First-principles data

Crystal; Symmetry; Case; observed; Functional; Remark; Result
BaV₂F₆; P-31m, No. 162; -; -; DFT (PBEsol); not the ground state; formation energy per atom -2.87 eV per atom
alpha-copper indium selenide; -; -; band gap = 1.04 eV (chalcopyrite, single crystal, 300 K, spectroscopic ellipsometry); r2SCAN0; -; calculated E_gap 1.62 eV
Ag₂HgSiTe₄; I-42m, No. 121; -; -; DFT-LDA; -; volume per atom 30.2 Å³ per atom
YHf₂N₃; I4/mmm, No. 139; -; -; DFT (PBEsol); -; softest optical mode frequency at q = 0 (negative if unstable) 128.8 cm⁻¹
In₂GaAsSb₂; P-4m2, No. 115; at 4 GPa; -; HSE06 hybrid DFT; -; calculated E_gap 0.56 eV
Al4CN2O; I-42m; at 3 GPa; -; r2SCAN meta-GGA; without LO-TO splitting; highest phonon wavenumber at q = 0 (without LO–TO splitting) 857 cm⁻¹
Cu₄Ag₄Ge; I4/mmm, No. 139; -; -; vdW-DF-cx; -; formation energy per atom 0.12 eV per atom
Li₂Mg₂AlGaO₆; C2, No. 5; -; -; LAK; -; calculated E_gap 5.36 eV
RuGaGe; F-43m, No. 216; -; -; DFT (PBEsol); -; "DOS within ~0.2 eV of EF 0.561 states/eV per atom; average electron speed at the Fermi level 7.007 10⁵ m/s; shear modulus (VRH average) 21.65 GPa; Hill Young's modulus EH 61.78 GPa; elastic stiffness c11 161.7 GPa; elastic stiffness c12 131.2 GPa"
Pb₅S₂Se₃; R-3m, No. 166; -; -; PET-OMAD-S (machine-learned potential); -; incompressibility 50 GPa
Ga₂NSb; Pmc2₁, No. 26; +2.4% strain along [100], no Poisson relaxation; -; HISS; -; calculated E_gap 0.00 eV
Sr₂MnSnO₆; I4/m, No. 87; -; -; HSE06 hybrid DFT; -; "cell parameter a 5.508 Å; c 7.900 Å; calculated density 6.164 g cm⁻³; average nearest-neighbor distance ⟨dNN⟩ 2.050 Å; smallest first-neighbour distance of oxygen 1.897 Å; largest O–ligand distance in the first coordination shell 2.047 Å"
BaCa₂SeO₆; R-3, No. 148; +2% (0001) biaxial strain, out-of-plane dimension fixed; -; r2SCAN meta-GGA; -; "softest optical mode frequency at q = 0 (negative if unstable) 86.22 cm⁻¹; mean clamped-ion dielectric constant 3.546; polarization-averaged long-wavelength refractive index 1.883; double refraction (ne − no) -0.010"
MgGa₂Ge; P4/mmm, No. 123; -; -; r2SCAN meta-GGA; doubtful: it relaxed to a cell whose proportions differ from the given one's by over 8%; θD from elastic constants 194.0 K
Sn₃C; R-3m, No. 166; -; -; DFT (PBEsol); -; "DOS within ~0.2 eV of EF 0.393 states/eV per atom; Drude ħω_p (rms average over x, y and z) 7.705 eV; ωp (basal plane) 8.134 eV; free-carrier plasma energy in the c direction 6.764 eV; direction-averaged resistivity scaling figure of merit (ρ0λ) 9.694 10⁻¹⁶ Ω m²; resistivity–mean free path product in the basal plane 9.097 10⁻¹⁶ Ω m²"
Sb₂O₂Se; P2₁/m, No. 11; -; -; r2SCAN+D4; -; volume per atom 23.0 Å³ per atom
MoSi2-type Cr₂Al; -; (110) biaxial strain, ε = +0.8%; -; HSE06 hybrid DFT; -; "DOS within ~0.2 eV of EF 0.456 states/eV per atom; average electron speed at the Fermi level 5.002 10⁵ m/s; E(ε) − E(0) 2.087 meV/atom; mean biaxial stress (tension positive) 3.385 GPa"
Ba2MgAl2As4; C2/m; -; -; r2SCAN meta-GGA; -; mean bond length between the Mg site and its 10 nearest neighbours 3.120 Å
Zr₆MoW₃; Amm2, No. 38; -; -; r2SCAN+D3(BJ); -; DOS within ~0.2 eV of EF 1.379 states/eV per atom
Ta5Cr; P-3m1; -; -; HSE06 hybrid DFT; -; softest optical mode frequency at q = 0 (negative if unstable) 100.2 cm⁻¹
AlB₄N₃P₂; R3m, No. 160; (0001) biaxial strain, ε = -3%; -; PET-OMAD-S (machine-learned potential); -; volume per atom 8.6 Å³ per atom
BaScGeF; P4/nmm, No. 129; -; -; HSE06 hybrid DFT; -; calculated E_gap 1.39 eV
α-germanium(II) telluride; R3m, No. 160; at 0.5 GPa; GeTe (rhombohedral, R3m) at ambient pressure: highest zone-centre phonon = 123 cm⁻¹ (A1 mode, Raman); DFT (PBEsol); without LO-TO splitting; highest phonon wavenumber at q = 0 (without LO–TO splitting) 118 cm⁻¹
CaZn; Cmcm; -; -; r2SCAN meta-GGA; without LO-TO splitting; highest phonon wavenumber at q = 0 (without LO–TO splitting) 185 cm⁻¹
β-plumbic oxide; -; uniaxial [100] strain of +1.5%; -; B3LYP; doubtful; calculated direct band gap 0.204 eV
TiMoSi₂; Pmm2, No. 25; -; -; HSE06 hybrid DFT; -; "DOS within ~0.2 eV of EF 0.330 states/eV per atom; average electron speed at the Fermi level 6.909 10⁵ m/s"
YZn₃Co₂; Cmmm, No. 65; -; -; HSE06 hybrid DFT; without LO-TO splitting; highest phonon wavenumber at q = 0 (without LO–TO splitting) 278 cm⁻¹
Pb₂Si; P3m1, No. 156; -; -; r2SCAN meta-GGA; -; formation energy per atom 0.37 eV per atom
NaAlPo₂; I4/mcm, No. 140; -; -; r2SCAN+D3(BJ)-ATM; doubtful; ε(0) 17.0
cubic zinc monoselenide; -; at 0.5 GPa; ZnSe (zinc blende, F-43m) at ambient pressure: highest zone-centre phonon = 205 cm⁻¹ (powder, 300 K, Raman scattering); MACE-MPA-0+D3(BJ) (machine-learned potential); without LO-TO splitting; highest phonon wavenumber at q = 0 (without LO–TO splitting) 208 cm⁻¹
C (carbon); Fd-3m, No. 227; -; band gap = 5.5 eV (diamond, 300 K); HSE12s; -; calculated E_gap 5.36 eV
YNi4Si; Cmmm; -; -; DFT-LDA; -; DOS within ~0.2 eV of EF 0.588 states/eV per atom